Computed values

[DFT-r2SCAN] Mg7In4Sn (P-3m1): states at the Fermi level per eV per atom of its element (In 5s) = 0.10, states at the Fermi level per eV per atom of its element (In 5p) = 0.48, states at the Fermi level per eV per atom of its element (Sn 5s) = 0.083, states at the Fermi level per eV per atom of its element (Sn 5p) = 0.50
[DFT-r2SCAN] CaNi4P2 (P42/mnm): interband ε2 (0.5 eV) = 105, interband ε2 (0.75 eV) = 47, interband ε2 (1 eV) = 39, interband ε2 (1.25 eV) = 28, interband ε2 (1.5 eV) = 19, interband ε2 (2 eV) = 14
[DFT-r2SCAN] Zr4Ir3Pd (Pm): electrons per atom (filled shells, Zr 4d) = 2.9, band centre from the Fermi level (filled shells, Zr 4d) = -2.75 eV, electrons per atom (filled shells, Ir 5d) = 8.0, band centre from the Fermi level (filled shells, Ir 5d) = -3.09 eV, electrons per atom (filled shells, Pd 4d) = 9.2, band centre from the Fermi level (filled shells, Pd 4d) = -3.90 eV
[DFT-r2SCAN] Sr2Zn3GaSn4 (P-4m2): nearest neighbours (Zn–Sn) = 2.61 Å, nearest neighbours (Ga–Sn) = 2.77 Å, nearest neighbours (Sr–Sn) = 3.58 Å
[DFT-r2SCAN] CaHfRuO6 (P-31c): mean spins with what they induce (Ru) = 1.98 μB
[DFT-r2SCAN] Sr2MgPtO6 (Fm-3m): sizes of spin moments (with spin-orbit coupling, Pt) = 0.33 μB
[r²SCAN+U] SrCoSeO6 (C2): formation energy = -1.51 eV per atom
[DFT-r2SCAN] MnNi9Si2 (P4/mmm): calculated band gap = 0.00 eV
[DFT-r2SCAN] Rb3OsO4(OH)2 (P21/m): hole mass (along b) = 6.5 m_e, hole mass (at 8° from c) = 18 m_e
[DFT-r2SCAN] VNi12Ge3 (P4/mmm): mean Bader charge (V) = 1.17 e, mean Bader charge (Ni) = -0.15 e, mean Bader charge (Ge) = 0.20 e
[DFT-r2SCAN] Tb12Re5C15 (P-62m): mean Bader basin volume (Tb) = 16.2 Å³, mean Bader basin volume (Re) = 20.9 Å³, mean Bader basin volume (C) = 14.2 Å³
[DFT-HSE06] cubic KSbF6: calculated band gap = 7.79 eV
[DFT-r2SCAN] La2Mg4PtAg (Amm2): states at Fermi level with spin-orbit coupling = 0.51 per eV per atom
[r²SCAN+rVV10] C13H13Cl3CuN4O2 (P-1): field gradient Vzz (Cu) = -10.9 ×10²¹ V/m², field gradient's asymmetry (Cu) = 0.09, quadrupole coupling size (Cu) = 57.8 MHz, highest NQR line (Cu) = 28.9 MHz
[r²SCAN+U] Li2CrCl4 (C2/m): field gradient Vzz (Li) = 0.052 ×10²¹ V/m², field gradient's asymmetry (Li) = 0.67, quadrupole coupling size (Li) = 0.051 MHz, highest NQR line (Li) = 0.027 MHz, field gradient Vzz (Cr) = -6.25 ×10²¹ V/m², field gradient's asymmetry (Cr) = 0.13
[r²SCAN+U+rVV10] KCu2TiCl8 (P-1): electron mass (at 12° from c) = 4.3 m_e, electron mass (at 13° from a) = 6.8 m_e, electron mass (at 15° from the normal to the ac plane) = 12 m_e
[DFT-r2SCAN] Pd5PtAu6 (Immm): reflectance (450 nm) = 51 %, reflectance (550 nm) = 58 %, reflectance (633 nm) = 62 %, reflectance (650 nm) = 63 %
[r²SCAN + spin-orbit coupling] SnV4Se8 (F-43m): orbital moments (spins along a, V) = -0.024 μB
[DFT-r2SCAN] Tl3Sc2SbS6 (C2/m): energy above hull = 15 meV/atom, cohesive energy = 4.07 eV/atom, density = 5.82 g/cm³, formation energy with spin-orbit coupling = -1.148 eV/atom
[r²SCAN+U] LaTi(PO4)2 (C2): mean Bader basin volume (La) = 18.9 Å³, mean Bader basin volume (Ti) = 8.4 Å³, mean Bader basin volume (P) = 2.8 Å³, mean Bader basin volume (O) = 15.2 Å³
[DFT-r2SCAN] Sr2Rh4CuSn3 (P-4m2): nearest neighbours (Rh–Cu) = 2.60 Å, nearest neighbours (Rh–Sn) = 2.60 Å, nearest neighbours (Sr–Rh) = 3.38 Å
[DFT-r2SCAN] CuSeO4 (C2/c): elastic constant (C11) = 77.6 GPa, elastic constant (C12) = 21.3 GPa, elastic constant (C13) = 15.3 GPa, elastic constant (C22) = 25.0 GPa, elastic constant (C23) = 13.2 GPa, elastic constant (C33) = 51.8 GPa
[DFT-r2SCAN] Ca2LaAu3 (Cmmm): reflectance (450 nm) = 21 %, reflectance (550 nm) = 66 %, reflectance (633 nm) = 66 %, reflectance (650 nm) = 66 %
[DFT-r2SCAN] fergusonite YbNbO4: mean Bader charge (Yb) = 2.23 e, mean Bader charge (Nb) = 2.81 e, mean Bader charge (O) = -1.26 e
[DFT-r2SCAN] Fe3SnGe2 (P6/mmm), 119Sn Mössbauer spectrum: isomer shift against CaSnO3 or SnO2 (Sn) = 1.96 mm/s, quadrupole splitting (Sn) = -3.94 mm/s, field gradient Vzz (Sn) = 47.6 ×10²¹ V/m², field gradient's asymmetry (Sn) = 0.00
[DFT-r2SCAN] Ca4PdCu3 (Pmm2): electrons per atom (filled shells, Pd 4d) = 9.7, band centre from the Fermi level (filled shells, Pd 4d) = -3.02 eV, electrons per atom (filled shells, Cu 3d) = 9.9, band centre from the Fermi level (filled shells, Cu 3d) = -2.98 eV
[r²SCAN+U] MnTe6O13 (R-3): volume = 14.8 Å³ per atom [measured: volume = 14.57 Å³/atom (298 K, diffraction)]
[DFT-r2SCAN] VCr2Ir3 (Cmmm): states at Fermi level with spin-orbit coupling = 0.64 per eV per atom, cohesive energy with spin-orbit coupling = 5.50 eV/atom
[DFT-r2SCAN] Mg4Ir2SnGe (P-6m2): electrons per atom (filled shells, Ir 5d) = 8.5, band centre from the Fermi level (filled shells, Ir 5d) = -2.63 eV, electrons per atom (filled shells, Sn 5s) = 1.5, band centre from the Fermi level (filled shells, Sn 5s) = -8.20 eV, electrons per atom (filled shells, Sn 5p) = 3.4, band centre from the Fermi level (filled shells, Sn 5p) = -3.46 eV
[DFT-r2SCAN] Nb2Ni3Ga (P63/mmc): width of hyperbolic range = 0.00 eV, mean interband ε2 from 800 to 2500 nm = 52
[DFT-r2SCAN] PdIn6Sn2 (Amm2): calculated band gap = 0.00 eV
[DFT-r2SCAN] Sc2MnSi2 (P4/mbm): volume = 17.2 Å³ per atom